| Formula | Symmetry | System | Method | Remark | Result | lab value |
|---|---|---|---|---|---|---|
| LaOs4Sb12 | Im-3 | - | BEEF-vdW | - | volume 25.1 Å³/atom | - |
| alpha-Na₃SbS₄ | - | - | HSE | the highest of several in any direction | LO phonon at Γ 412 cm⁻¹ | - |
| Tl2SeO4 | Pnma | - | HSE | it relaxed far from the starting structure | calculated band gap 4.72 eV | - |
| layered LiCoO₂ | R-3m | - | RPBE | the highest polar mode's | TO phonon at Γ 512 cm⁻¹ | - |
| alpha-Ca | - | - | vdW-DF3-opt2 | - | isotropic shear modulus 7.15 GPa; isotropic Young's modulus 18.9 GPa; isotropic Poisson's ratio 0.319; elastic constant C11 22.4 GPa; elastic constant C12 14.9 GPa; elastic constant C13 14.9 GPa | shear modulus = 7.35 GPa, Young's modulus = 19.52 GPa (fcc (A1), 348 K), Poisson's ratio = 0.31 (polycrystal, 295 K), C11 = 28 GPa, C12 = 18.2 GPa |
| CaCu5-type LaNi5 | P6/mmm | - | RPBE | - | spin moment of Ni 0.40 μB | - |
| orthorhombic GeS | - | - | BEEF-vdW | - | volume 23.5 Å³/atom | volume = 20.48 Å³/atom (diffraction) |
| rock-salt AgCl | - | at the r²SCAN equilibrium geometry | GGA-PBEsol | on the structure from r²SCAN, of the electrons alone, at long wavelengths | refractive index 2.31; birefringence 0.000 | refractive index = 2.0622 (rock salt (B1), at 589 nm) |
| BaMgF₄ | Cmc2₁ | - | vdW-DF3-opt2 | - | formation energy -3.89 eV/atom | - |
| zinc-blende AlP | F-43m | - | r2SCAN+rVV10 | - | longitudinal speed of sound 8.24 km/s; transverse speed of sound 4.66 km/s; Debye temperature 560 K | Debye temperature = 687 K (300 K) |
| rock-salt MgS | Fm-3m | - | B3LYP | - | elastic constant C33 131 GPa; elastic constant C44 59.2 GPa; elastic constant C66 59.2 GPa | - |
| LaPt | Cmcm | - | MACE-MPA-0 (a learned potential that was trained on PBE), at its own relaxed structure and not DFT's | - | formation energy -1.20 eV/atom | formation enthalpy = -199 kJ/mol (298 K, high temperature calorimetry) |